DFT results

Calculations on Nb4TiZrN6 (C2) ((001) biaxial strain, ε = +1.6%) with r²SCAN yield a density of states N(E) averaged over approximately EF ± 0.4 eV of 0.374 states/eV per atom, a strain energy of 7.400 meV/atom and an average of the two in-plane principal stresses (tension taken as positive) of 6.836 GPa.

Calculations on ZnCa2O3 (Immm) ((001) biaxial strain, ε = +2.4%) with HSE06@PBE yield a computed band gap of 3.94 eV.

Calculations on Cd5S2Se2Te (I-4m2) with GGA-PBE yield a density of 5.142 g cm⁻³, a mean NN distance of 2.654 angstrom, a lattice parameter a of 4.385 angstrom, a cell parameter along the c axis of 30.62 angstrom and a mean Cd-site bond distance (CN = 4) of 2.677 angstrom.

Calculations on Al2InAsSb2 (Cm) with r²SCAN+D4 yield a computed band gap of 1.04 eV.

Calculations on a sheet of Al6TeSe3S2 (on the lattice of Ga6TeSe3S2) with r²SCAN (remark: doubtful) yield an IP of 6.05 eV.

Calculations on B2 NiAl (Pm-3m) (-1.5% biaxial strain in the (111) plane) with rSCAN yield a density of states N(E) averaged over approximately EF ± 0.2 eV of 0.387 states/eV per atom, an average vF of 7.399 10⁵ m/s, a strain energy of 7.419 meV/atom and an average of the two in-plane principal stresses (tension taken as positive) of -6.389 GPa.

Calculations on ZnMgO2 (Cm) ((100) biaxial strain, ε = +2%) with DFT-LDA yield a computed Eg^dir of 1.783 eV. As measured, ZnMgO2 (alloy, P63mc) has a band gap of 4.5 eV (film).

With PBE+D3(BJ), we obtain for ReTaS3Se (P3m1) an E_form of -0.75 eV per atom.

Calculations on BaSrZrTiO6 (Pmmm) (at 4 GPa) with GGA-PBE yield a lattice parameter a of 4.086 angstrom, a b-axis length of 5.731 angstrom, a cell parameter along the c axis of 5.737 angstrom, a density of 5.685 g cm⁻³, a mean NN distance of 2.168 angstrom and a d_min(Ti–first shell) of 1.964 angstrom.

With PET-OMAD-S (machine-learned potential), we obtain for RuMo7N8 (P-3m1) ((0001) biaxial strain, ε = -0.5%) a volume of 9.7 Å³ per atom.

With PBEsol0, we obtain for BaTiO3 (C2221) a computed band gap of 4.34 eV. Experiment gives BaTiO3 (phase not stated) a band gap of 3.41 eV (polycrystal, thermal gap extrapolated to 0 K from high-temperature redox enthalpies, high-temperature equilibrium conductivity).

With r²SCAN, we obtain for cubic BZO (Pm-3m) (optimized from Pm-3m input geometry) (remark: without LO-TO splitting) a highest optical phonon frequency at Γ of 495 cm⁻¹. Experiment gives BaZrO3 (Pm-3m) a highest zone-centre phonon of 516 cm⁻¹ (cubic perovskite, single crystal, infrared reflectivity with Kramers-Kronig analysis).